Formula	Space group	Case	Theory	Remark	Theoretical band gap [eV]	lab value
Rb4AuH3	Fmmm	-	r2SCAN50	doubtful: the cells may differ in a second way, such as a distortion that only some of them made, so their differences needn't come from the stated change	4.38	-
GeSnTe2	P4/mmm	+1.5% shear, axes [001] and [110]	LDA	-	0.00	-
PbNb2O6	Pmma	-	HSE	-	2.92	-
Ga2Pt2ScSr	P-3m1	-	r²SCAN	-	0.00	-
Ga4SiC4	P63mc	-	HSE	-	1.71	-
VTaGe	Imma	under uniaxial strain of -0.8% in the [100] direction	HSE	-	0.00	-
Au5Mn	C2/m	-	PBEsol+DMFT	-	0.00	-
Zr5Se6Te4	P-3m1	-0.5% biaxial strain in the (0001) plane	HSE12s+SOC	-	0.00	-
Cu4Ti2HfSi4	Imm2	-	GGA-PBEsol	-	0.00	-
C14H14N4O6	P-1	-	HSE06+D3(BJ)	-	3.49	-
CuInGaTe4	P222	-	HSE	-	0.00	-
In2La2SeS5	Cm	-	optPBE-vdW	-	0.33	-
MgCdS2	P4/mmm	at 6 GPa	r2SCAN0	-	2.25	-
W2S2SeTe	P3m1	(0001) in-plane biaxial strain of -1%	r2SCAN+D3(BJ)	-	0.87	-
C12H14Cl2N2O8	P-1	external pressure of 4.5 GPa	GW (G0W0 from r2SCAN)	-	5.98	-
RhCo7	Fm-3m	-	WC	-	0.00	-
cubic SnSrO3	Pm-3m	-	HSE03	-	2.89	SnSrO3 (Pnma): band gap 3.93 eV
BiNbSc	I4/mmm	keeping the ScZrBi lattice	r²SCAN	-	0.00	-
Zn2Ir2TiHfMg2	P-4m2	-	LDA (VWN)	-	0.00	-
NiO	I4/m	-	PBEsol+DMFT	-	1.54	NiO (phase not stated): band gap 3.7 eV (from high-temperature measurements, conductivity and photoconductivity)
Al7P6Sb	Cm	-	r²SCAN	-	0.87	-
As4S2TeSeCl4	Cm	-	HSE06+D3	-	1.66	-
Cu11Rh	C2/m	-	r²SCAN	-	0.00	-
Ga2Ru3V3	R3m	-	LDA	-	0.00	-
Be2Mg3Se2Te3	R3m	-	B3LYP	-	2.75	-
AlRuIn2O6	R-3	-	HSE	-	1.45	-
LiInTe2	I-42d	on the lattice of LiGaTe2	HSE06@PBE	-	2.31	unstrained LiInTe2 (tetragonal, I-42d): band gap 1.5 eV (direct)
LaNaSeSO8	P3m1	on the lattice of LaAgSeSO8	GW (G0W0 from r2SCAN)	-	7.57	-
SnInTi4C2	P-6m2	-	LDA	-	0.00	-
trirutile-type Ta2MgO6	-	uniaxial strain ∥ [110]: +3%, transverse dimensions constant	r²SCAN	-	3.30	Ta2MgO6 (P42/mnm): optical gap 4.28 eV (at an unstated temperature, from the absorption edge in transmission, on a single crystal)
CdS	P3121	-	AM05	-	0.55	CdS (phase not stated): band gap 2.5 eV (macroscopic crystal)
CoSbSe4	C2/m	-	HSEsol	-	0.00	-